rock-salt GeS in Fm-3m, at 2 GPa; DFT (PBE); volume 19 A^3/atom [measured: GeS (Pnma) at ambient pressure: volume = 20.54 Å³/atom (diffraction)]